r²SCAN gives LiCaCoH6 (space group F-43m) a ΔEf of -0.5 eV per atom. r²SCAN predicts that CdPdAu6 (space group I4/mmm) has a ΔEf of -0.1 eV per atom. LAK gives CuBiO4 (space group I-4) (remark: doubtful: it includes the strain energy of another functional's geometry) a ΔEf of -0.6 eV per atom. PET-OMat-S (machine-learned potential) predicts that HfVC (space group Pmn2_1) has a ΔEf of -0.5 eV per atom. LDA gives Ga2Al2N3Sb (space group Cmm2) a ΔEf of -0.4 eV per atom. r²SCAN predicts that In4AlN3Sb2 (space group Imm2) has a ΔEf of -0.1 eV per atom. GGA-PBEsol gives Mg3Cd2O5 (space group I4/mmm) a ΔEf of -2.0 eV per atom. r²SCAN predicts that Pt8AgAu (space group P2/m) has a ΔEf of 0.0 eV per atom. OFR2 gives InGa2Zn (space group P4/mmm) a ΔEf of 0.2 eV per atom. MS-B86bl gives AgPt5 (space group C2/m) (remark: doubtful: it includes the strain energy of another functional's geometry) a ΔEf of 0.0 eV per atom. LDA predicts that Ni6BiSb (space group Cmmm) (remark: doubtful: it includes the strain energy of another functional's geometry) has a ΔEf of 0.0 eV per atom. r²SCAN-L gives HfZrSbN (space group P-6m2) a ΔEf of -1.1 eV per atom. r²SCAN predicts that Ba2SrRuO6 (space group I4/m) (remark: not the ground state) has a ΔEf of -2.3 eV per atom. vdW-DF3-opt2 gives Na4HCl2Br (space group P2/m) (remark: doubtful: it includes the strain energy of another functional's geometry) a ΔEf of -1.5 eV per atom. PET-OMat-S (machine-learned potential) gives Ag2Ni3Zn (space group P4/mmm) a ΔEf of 0.1 eV per atom. rSCAN gives Y3CuAl5 (space group P-62m) a ΔEf of -0.6 eV per atom. LDA predicts that MgAl2Se4 (space group I-4) (remark: doubtful: it includes the strain energy of another functional's geometry) has a ΔEf of -1.0 eV per atom. r²SCAN predicts that Be4Se3O (space group Amm2) has a ΔEf of -1.1 eV per atom. PET-OMAD-S (machine-learned potential) predicts that TiMoC (space group Cm) has a ΔEf of -0.6 eV per atom. RPA@r²SCAN gives CuGaGe (space group F-43m) a ΔEf of 0.1 eV per atom. HSE predicts that Ti2CuAl5 (space group P4/mmm) (remark: doubtful: it includes the strain energy of another functional's geometry) has a ΔEf of -0.3 eV per atom. GGA-PBEsol gives Ca2DyO3 (space group P-3m1) a ΔEf of -3.0 eV per atom. optPBE-vdW gives Hg3ZnS3Te (space group R3m) a ΔEf of -0.3 eV per atom. LAK predicts that NaNCO (space group R3m) has a ΔEf of -1.1 eV per atom. Experimentally, it has a formation enthalpy of -405 kJ/mol (298.15 K, critically evaluated thermochemical data).